r²SCAN+rVV10 gives Rb3Pb2PuS6 (space group C2/m) a V/N of 29 Å³/atom.
r2SCAN predicts that Li$_2$(SH)(SeH) (space group Pmc2$_1$) has a V/N of 17 Å³/atom.
r2SCAN predicts that CoNi$_5$Al$_6$ (space group Cmmm) has a V/N of 12 Å³/atom.
r²SCAN+rVV10 predicts that double perovskite Cs$_2$AgAsCl$_6$ has a V/N of 28 Å³/atom.
r²SCAN+rVV10 gives K$_3$Tl$_3$MgBr$_8$ (space group R$\bar{3}$m) a V/N of 37 Å³/atom.
r2SCAN predicts that RuPd$_2$Pt$_2$ (space group R$\bar{3}$m) has a V/N of 15 Å³/atom.
r2SCAN predicts that SrAuZnSn2 (space group I-4m2) has a V/N of 25 Å³/atom.
r²SCAN+rVV10 gives Bi$_5$Sb$_7$ (space group Cm) a V/N of 33 Å³/atom.
r²SCAN+rVV10 gives TlScSn2Br8 (space group P-1) a V/N of 31 Å³/atom.
r²SCAN+rVV10 gives Ba$_2$InGeTe$_5$ (space group Cmc2$_1$) a V/N of 35 Å³/atom.
r2SCAN predicts that Ca2Zn3Al (space group Fmmm) has a V/N of 22 Å³/atom.
r2SCAN gives In (space group P4132) a V/N of 27 Å³/atom. Measurements on In (I4/mmm) find a volume of 26.14 Å³/atom (diffraction).
r2SCAN gives YCoAl5 (space group P4/mmm) a V/N of 17 Å³/atom.
r2SCAN gives Zn$_5$Ga (space group P4/mmm) a V/N of 15 Å³/atom.
r2SCAN gives RuCuP (space group Pmn2$_1$) a V/N of 14 Å³/atom.
r²SCAN+rVV10 predicts that C4H9NO2 (space group C2/c) has a V/N of 8 Å³/atom. When it is measured, the volume is 8.46 Å³/atom (150 K, diffraction).
r²SCAN+rVV10 predicts that Cs$_2$PuBr$_2$Cl$_4$ (space group I4/mmm) has a V/N of 33 Å³/atom.
r2SCAN predicts that ZrZnSi (space group Pnma) has a V/N of 16 Å³/atom.
r2SCAN predicts that LiLa$_2$IrO$_6$ (space group P2$_1$/c) has a V/N of 12 Å³/atom. In the lab, it shows a volume of 12.29 Å³/atom (diffraction).
r2SCAN predicts that CrRh$_6$Cu (space group P4/mmm) has a V/N of 13 Å³/atom.
r2SCAN gives Ni7Pt3 (space group Pmm2) a V/N of 12 Å³/atom.
r2SCAN predicts that K$_3$Ba$_3$IrO$_8$ (space group R$\bar{3}$m) has a V/N of 20 Å³/atom.
r2SCAN predicts that ErPt$_2$Si$_2$ (space group P4/nmm) has a V/N of 17 Å³/atom.
r²SCAN+U gives NiPdUO6 (space group P42nm) a V/N of 12 Å³/atom.
r2SCAN gives CaIrGa$_2$Al$_2$ (space group Pmma) a V/N of 18 Å³/atom.
r2SCAN predicts that Ti$_5$Si$_3$C (space group P6$_3$/mcm) has a V/N of 14 Å³/atom.
r2SCAN predicts that Fe$_4$Co (space group C2/m) has a V/N of 12 Å³/atom.
r²SCAN+rVV10 predicts that Ag$_3$SF$_6$ (space group Cmc2$_1$) has a V/N of 14 Å³/atom.
r2SCAN gives MgZr$_2$Ir$_5$B$_2$ (space group P4/mbm) a V/N of 14 Å³/atom.
r²SCAN+U gives Ca$_3$Mn$_2$W$_2$O$_{12}$ (space group P1) a V/N of 12 Å³/atom.
r2SCAN predicts that BaPdSi$_2$ (space group Cmcm) has a V/N of 22 Å³/atom.
r²SCAN+U gives CrTa2O5N (space group P21) a V/N of 11 Å³/atom.